Calculated properties

Rb₅AgO₂Te [P4/mmm, #123]
functional: HSE06
calculated largest energy gap near the Fermi level: 2.387 eV
calculated HOMO-LUMO gap: 2.387 eV

ZrTi2SnS8 [P2/m]
functional: GFN1-xTB (tight binding)
calculated largest energy gap near the Fermi level: 0.348 eV
calculated HOMO-LUMO gap: 0.348 eV

orthorhombic perovskite scandium aluminate, Cd replacing Sc, site fraction 1/8
functional: DD-r2SCANH
calculated largest energy gap near the Fermi level: 6.085 eV
calculated HOMO-LUMO gap: 1.084 eV
net spin magnetisation per cell: 1 Bohr magnetons
largest local spin magnetic moment μ_spin: 0.375 Bohr magnetons

Pb₂Cd₆S₃Se₅ [Cm, #8]
functional: r²SCAN
calculated largest energy gap near the Fermi level: 0.418 eV
calculated HOMO-LUMO gap: 0.418 eV

Li₂PdTeO₆ [R3, #146]
functional: HSE06
calculated largest energy gap near the Fermi level: 3.691 eV
calculated HOMO-LUMO gap: 3.691 eV

TaNbO₅ [C2, #5]
functional: SOGGA11-X
calculated largest energy gap near the Fermi level: 6.508 eV
calculated HOMO-LUMO gap: 6.508 eV

ordered MoS₁.₇₅Te₀.₂₅ [Cm, #8], neutral Te interstitial, 24-atom simulation cell
functional: DD-PBE0
remark: doubtful: the cells may differ in a second way, such as a distortion that only some of them made, so their differences needn't come from the stated change
calculated largest energy gap near the Fermi level: 0.260 eV
calculated HOMO-LUMO gap: 0.260 eV

β-lithium orthotantalate [C2/c, #15]
functional: HSE03
calculated largest energy gap near the Fermi level: 5.978 eV
calculated HOMO-LUMO gap: 5.978 eV
experiment: smallest direct gap = 4.85 eV (diffuse reflectance)

Yb₂ZnS₂Te₂O₁₄ [P1̄, #2]
functional: HSE06
remark: doubtful; 4f levels left out
calculated largest energy gap near the Fermi level: 5.918 eV

zinc-blende CdSe [F-43m], Ca substituting for Cd, 1 in 16
functional: PBEsol
calculated largest energy gap near the Fermi level: 0.652 eV
calculated HOMO-LUMO gap: 0.652 eV
experiment: undoped CdSe (sphalerite, F-43m): band gap = 1.7 eV (300 K, direct)

HfZr₃S₆Se₂ [P2/m, #10], Te replacing Se, with 25% tellurium
functional: HISS+SOC
calculated largest energy gap near the Fermi level: 0.959 eV
calculated HOMO-LUMO gap: 0.959 eV

NaAgIn₂Te₄ [I4̄, #82], Zn replacing Ag, site fraction 1/4
functional: HSE06
calculated largest energy gap near the Fermi level: 1.147 eV
calculated HOMO-LUMO gap: 0.000 eV

Lu₂ZnO₄ [C2/m, #12], Mg replacing Lu (site 2 of 2), site fraction 1/8
functional: HSE06
calculated largest energy gap near the Fermi level: 3.791 eV
calculated HOMO-LUMO gap: 0.324 eV
net spin magnetisation per cell: 1 Bohr magnetons
largest local spin magnetic moment μ_spin: 0.421 Bohr magnetons

Ga₃AlAs₂Sb₂ [Cmm2, #35]
functional: HSE06
calculated largest energy gap near the Fermi level: 0.801 eV
calculated HOMO-LUMO gap: 0.801 eV

MgInAlSe₄ [I4̄, #82], Ge replacing Al, site fraction 1/8
functional: r²SCAN
calculated largest energy gap near the Fermi level: 1.581 eV
calculated HOMO-LUMO gap: 0.344 eV

Cd₄HgSeTe₄ [I4̄, #82], P replacing Te, site fraction 1/12
functional: HSE06
calculated largest energy gap near the Fermi level: 1.137 eV
calculated HOMO-LUMO gap: 0.000 eV

ordered Ba₀.₇₅Ca₀.₂₅F₂ [I4/mmm, #139], neutral vacancy on the F sublattice, 24-atom simulation cell
functional: HSE06
calculated largest energy gap near the Fermi level: 6.509 eV
calculated HOMO-LUMO gap: 1.012 eV
net spin magnetisation per cell: 1 Bohr magnetons
largest local spin magnetic moment μ_spin: 0.034 Bohr magnetons

orthorhombic AgCNS [Pnnm], Mg substituting for Ag, 1 in 8
functional: HSE12s
calculated largest energy gap near the Fermi level: 1.340 eV
calculated HOMO-LUMO gap: 1.267 eV
net spin magnetisation per cell: 1 Bohr magnetons
largest local spin magnetic moment μ_spin: 0.128 Bohr magnetons
experiment: AgCNS (C2/c): band gap = 3.4 eV (powder, nanostructure, diffuse reflectance)

Ga₃PAsSb [P4̄m2, #115]
functional: r²SCAN
calculated largest energy gap near the Fermi level: 0.652 eV
calculated HOMO-LUMO gap: 0.652 eV

ordered Ga₀.₇₅Al₀.₂₅N [Fmm2, #42]
functional: DD-RSH-CAM
calculated largest energy gap near the Fermi level: 4.229 eV
calculated HOMO-LUMO gap: 4.229 eV
experiment: Ga0.75Al0.25N (alloy, amorphous): optical gap = 4.1 eV (film, from transmission cutoff near 300 nm, UV-visible transmission)

MnNiF₆ [R3̄, #148], Ti replacing Mn, site fraction 1/4
functional: optB88-vdW
calculated largest energy gap near the Fermi level: 0.982 eV
calculated HOMO-LUMO gap: 0.982 eV

Cd₄SSeTe₂ [Pmm2, #25], neutral antisite Se on the Te sublattice, 32-atom simulation cell
functional: HSE06@PBE
calculated largest energy gap near the Fermi level: 1.283 eV
calculated HOMO-LUMO gap: 1.283 eV

Mg2TaN3 [C2/c], Se substituting for N (next to 3 Mg and 2 Ta), 1 in 24
functional: r²SCAN
calculated largest energy gap near the Fermi level: 1.897 eV
calculated HOMO-LUMO gap: 0.000 eV

Bi₄Ta₂O₁₁ [P1̄, #2], Se replacing O (site 4 of 11), site fraction 1/22
functional: DD-r2SCANH
calculated largest energy gap near the Fermi level: 3.912 eV
calculated HOMO-LUMO gap: 3.912 eV